Calculated properties

NiPd$_6$Sn (Fm-3m, #225) was studied in GGA-PBEsol, where its bulk modulus equals 189 GPa.
KBa$_2$RuNb$_2$O$_9$ (P-3m1, #164) was studied in r²SCAN, where its bulk modulus equals 181 GPa.
Within r²SCAN, Mn3NiC (Pm-3m) is found to have a bulk modulus of 128 GPa.
Fe$_2$GeO$_5$ (C2/c, #15) was studied in r²SCAN, where its bulk modulus equals 212 GPa.
Within r²SCAN, CaPtW$_3$O$_{12}$ (R-3, #148) is found to have a bulk modulus of 17 GPa.
Within r²SCAN, CuGaAlPN$_4$ (I-4, #82) is found to have a bulk modulus of 215 GPa.
Within r²SCAN, K3Na(SeS)(CO3) (P31m) is found to have a bulk modulus of 22 GPa.
Within r²SCAN, K4CdAsP (R3m) is found to have a bulk modulus of 17 GPa.
Within GGA-PBEsol, Zr$_5$C$_4$Sb (P6$_3$/mmc, #194) is found to have a bulk modulus of 190 GPa.
Tb2MgS4 (Pca21) was studied in r²SCAN, where its bulk modulus equals 78 GPa.
Within r²SCAN, HfMnP (Pnma, #62) is found to have a bulk modulus of 177 GPa.
ThScAu$_2$InSn (I-4, #82) was studied in r²SCAN, where its bulk modulus equals 95 GPa.
SrNi$_2$O$_4$ (P2$_1$/m, #11) was studied in r2SCAN+U, where its bulk modulus equals 130 GPa.
Ni$_9$O$_{10}$ (P-1, #2) was studied in r2SCAN+U, where its bulk modulus equals 189 GPa.
Within r²SCAN, BaZr$_2$F$_{10}$ (C2/c, #15) is found to have a bulk modulus of 39 GPa.
SbAsS$_3$ (P2$_1$/c, #14) was studied in r2SCAN+rVV10, where its bulk modulus equals 20 GPa.
Within r2SCAN+rVV10, Ruddlesden-Popper Ba$_3$Zr$_2$S$_7$ (P4$_2$/mnm, #136) is found to have a bulk modulus of 66 GPa.
ZnBeAlSi$_2$BN$_6$ (P1, #1) was studied in r²SCAN, where its bulk modulus equals 243 GPa.
Mg19SbCN9S2 (P63/mmc) was studied in r²SCAN, where its bulk modulus equals 99 GPa.
Li2Zn4Co2Mn3TiO16 (P21) was studied in r2SCAN+U, where its bulk modulus equals 169 GPa.
Within r²SCAN, LiGd2HI4 (Pmma) is found to have a bulk modulus of 27 GPa.
Within r²SCAN, lithium iron nitride (Ibam, #72) is found to have a bulk modulus of 94 GPa.
Within r²SCAN, bismuth indate (C2/c, #15) is found to have a bulk modulus of 86 GPa.
WNiB (Pnma) was studied in r²SCAN, where its bulk modulus equals 336 GPa.
Ti$_2$Mn$_3$Si (P6$_3$/mmc, #194) was studied in r²SCAN, where its bulk modulus equals 107 GPa.
Within r²SCAN, Ti$_4$MoNi$_3$ (Cmmm, #65) is found to have a bulk modulus of 169 GPa.
Within LDA, FeRh$_3$Bi$_{12}$ (R-3, #148) is found to have a bulk modulus of 86 GPa.
vacancy-ordered double perovskite cesium hexabromostannate (Fm-3m, #225) was studied in r2SCAN+rVV10, where its bulk modulus equals 15 GPa. In experiments on it, the bulk modulus is 11 GPa (powder, synchrotron X-ray diffraction to 20 GPa).
Ba5Mo3Tc2O15 (R-3m) was studied in r²SCAN, where its bulk modulus equals 184 GPa.
Within r²SCAN, Th$_2$TaOs$_5$B$_2$O$_2$ (I4/mmm, #139) is found to have a bulk modulus of 212 GPa.
Na3Mg3Zr7NbN14 (R3) was studied in GGA-PBEsol, where its bulk modulus equals 176 GPa.
FeVO$_3$ (P-1, #2) was studied in r2SCAN+U, where its bulk modulus equals 162 GPa.